Simulation summary

Formula; Space group; measured; Theory; Remark; Energy of formation [eV/atom]
LuAg2GaS4; I-4; -; MACE-MPA-0 (machine-learned potential); -; -0.84
MgYScCo2; I-4m2; -; PBEsol; -; -0.07
HfNb2VC4; P4/mmm; -; PET-MAD-S 1.6 (machine-learned potential); -; -0.71
Hf4AgCu; P4/mmm; -; r2SCAN; -; -0.13
ZrIrIn5; P4/mmm; -; HSE06; doubtful: it includes the strain energy of another functional's geometry; -0.32
LaYAg2Te4; P21; -; optB88-vdW; doubtful: it includes the strain energy of another functional's geometry; -0.97
YAuC2; Amm2; -; SCAN+rVV10; doubtful: it includes the strain energy of another functional's geometry; 0.11
NbNi3; Pm-3n; NbNi3 (Pmmn): formation enthalpy = -127.2 kJ/mol (powder, calorimetry); LDA; -; -0.25